revPBE run on GaAlP2 in P-4m2, +1% biaxial strain in the (001) plane finished: atomic volume = 22 A^3/atom
PBE run on ordered Cd0.2Zn0.8Te in I-4m2, +1% uniaxial deformation along [001], cell otherwise fixed finished: electron effective mass = 0.09 m_0
PBEsol run on LaBiAl2O6 in P4/nbm finished: electron effective mass = 0.59 m_0
PBEsol run on Co3Fe5 in Cmm2, P = 12 GPa finished: electronic density of states near the Fermi level (within about 0.2 eV) = 1.165 states/eV per atom, spin polarisation near the Fermi level = -25.26 %, largest local spin magnetic moment μ_spin = 2.415 μ_B
PBE run on MoSb2 in Pnnm, under biaxial strain of -1.6% in the (001) plane finished: electronic density of states near the Fermi level (within about 0.2 eV) = 0.717 states/eV per atom
PW91 run on ordered Cd0.5Zn0.5Se in P3m1, P = 6 GPa finished: computed Eg = 1.0 eV; vs measured: Cd0.5Zn0.5Se (alloy, F-43m) at ambient pressure: band gap 2.1 eV (experimental value quoted from Adachi's 2009 compilation)
LDA run on In4Te2SeS in P3m1 finished: ΔEf = -0.4 eV/atom
PBEsol run on Mg2Pb3S4Se in Imm2 finished: cell length a = 3.956 Å, length of lattice vector b = 5.777 Å, unit-cell edge length c = 20.25 Å, crystallographic density Dx = 6.297 g/cc, mean distance to the closest neighbouring atom = 2.737 Å
PBEsol run on HfZrSe4 in I41/a finished: ΔE relative to P-4m2 = -9.19 meV atom⁻¹
MACE-MPA-0+D3(BJ) (machine-learned potential) run on Ba2LaSbO6 in Fm-3m finished: ΔEf = -2.9 eV/atom
rSCAN run on AuAg3In3Ga in Amm2, -3% biaxial strain in the (010) plane, other dimensions held finished: electronic density of states near the Fermi level (within about 0.2 eV) = 0.306 states/eV per atom
LDA run on PbGeSSe in Amm2 finished: electron effective mass = 0.18 m_0